At the HISS level, the (001) surface of ScAsSe in Pnma (18.1 Å film) shows an ionization potential of 5.25 eV.

At the r²SCAN level, a (100) slab of monoclinic Tl2HgBr4 in C2/m (11.8 Å thick layer) shows an ionization potential of 6.21 eV.

According to r²SCAN, a (11-20) slab of trigonal Cd2HgSe2Te in P3m1 (6.6 Å thick layer) has an ionization potential of 5.55 eV.

According to LDA, a freestanding sheet of monoclinic LuSbI6 in C2 (thickness of 2 layers) has an ionization potential of 6.38 eV.

According to GGA-PBEsol, a (100) slab of orthorhombic ScCoH3 in Cmcm (3.4 Å thick layer) has an ionization potential of 2.95 eV.

According to mTASK, a (101) slab of tetragonal Rb2PdI6 (rubidium hexaiodopalladate(IV)) in I4/m (12.7 Å thick layer) has an ionization potential of 5.80 eV.

At the HSE level, a (110) slab of cubic Fr2NaAsBr6 in Fm-3m (15.6 Å thick layer) shows an ionization potential of 6.66 eV.

According to MS1, a (001) slab of cubic RhBiSe in P213 (9.4 Å thick layer) has an ionization potential of 4.60 eV.

At the r2SCAN+D3(BJ) level, a freestanding sheet of monoclinic WSTe in Pm (thickness of 2 layers) shows an ionization potential of 4.99 eV.

At the rVV10 level, a freestanding sheet of monoclinic W4MoS7Se3 in Cm (1 layer thick) (remark: doubtful) shows an ionization potential of 5.75 eV.

At the PBEsol+D3 level, a (100) slab of tetragonal NaMg2InSe4 in I-42m (6.2 Å thick layer) shows an ionization potential of 5.22 eV.

At the HSE level, the (11-20) surface of Ta2VO6 in P-31m (10.3 Å film) shows an ionization potential of 5.32 eV.

At the WC level, a (101) slab of rutile tin(IV) oxide (10.7 Å thick layer) shows an ionization potential of 7.21 eV. Experiment gives SnO2 (rutile, P42/mnm) an ionisation energy of 8.5 eV.

According to r2SCAN+D3(BJ)-ATM, a (001) slab of orthorhombic KCuS in Pnma (15.5 Å thick layer) has an ionization potential of 3.64 eV.

At the HISS level, a (100) slab of monoclinic Ag2Ga2SSe3 in C2 (5.4 Å thick layer) shows an ionization potential of 6.99 eV.

At the GGA-PBEsol level, the (10-11) surface of BaZn2Bi2 in P-3m1 (3.6 Å film) shows an ionization potential of 3.91 eV.

At the optB88-vdW level, a freestanding sheet of rhombohedral PtSSe in R-3m (thickness of 4 layers) shows an ionization potential of 5.55 eV.

According to HISS, a (110) slab of tetragonal ordered InP0.5Sb0.5 in I-42d (4.4 Å thick layer) has an ionization potential of 5.69 eV.

According to r2SCAN+D3(BJ)-ATM, a (10-10) slab of trigonal SnHgS2 in P-3m1 (12.6 Å thick layer) has an ionization potential of 5.49 eV.

According to HSE, a (001) slab of tetragonal Pb4CdS5 in I4/m (8.8 Å thick layer) has an ionization potential of 4.97 eV.

According to TASK, a neutral missing Cl atom in a sheet of AsSeCl (36 atoms/cell) (remark: doubtful) has an ionization potential of 5.20 eV.

According to HSE06+D3(BJ), a freestanding sheet of monoclinic W3Mo2S5Se5 in Cm (thickness of 2 layers) (remark: doubtful) has an ionization potential of 5.44 eV.

At the revTPSS level, the (010) surface of Pb5S2SeTe2 in Imm2 (6.2 Å film) shows an ionization potential of 4.44 eV.

According to AM05, a (11-20) slab of trigonal CsGaBiH in P3m1 (13.6 Å thick layer) has an ionization potential of 3.29 eV.

At the HISS level, a slab cut parallel to the (100) plane of SrSiAs2O8 (roughly 12 angstroms thick, using the ordered phase's crystallographic axes, outermost oxygen atoms replaced by selenium) shows an ionization potential of 7.29 eV.

At the HSE level, a (100) slab of tetragonal In3Al2AsSb4 in I-4m2 (8.9 Å thick layer) shows an ionization potential of 4.94 eV.

According to HSE, a (010) slab of orthorhombic MgCdHg3Te5 in Imm2 (4.6 Å thick layer) has an ionization potential of 5.70 eV.

According to GGA-PBEsol, the (010) surface of Sr2UCu2S5 in C2/m (3.9 Å film) has an ionization potential of 3.56 eV.

According to LDA, a (11-20) slab of trigonal K6O2Se in P-31m (13.8 Å thick layer) has an ionization potential of 1.97 eV.

At the HSE level, a (100) slab of monoclinic CdHgZnS3 in P21 (18.1 Å thick layer) shows an ionization potential of 6.43 eV.

At the optB88-vdW level, the (001) surface of CsAuSe2S in C2/c (14.1 Å film) shows an ionization potential of 5.03 eV.

At the HSE level, the (110) surface of CsAuC2 in P4/mmm (6.7 Å film) shows an ionization potential of 5.13 eV.